MgPb3S4 in No. 166 by vdW-DF2 -> calculated band gap 0.7 eV
hexagonal Mn3Sn in P63/mmc by DFT (r2SCAN) -> density of states within about 0.2 eV of the Fermi level 0.793 states/eV per atom, spin polarisation near the Fermi level -53.64 %, largest spin moment on one atom 3.830 μB [observed: ordered moment = 3 μB (hexagonal, AB-stacked breathing kagome, for Mn, neutron diffraction)]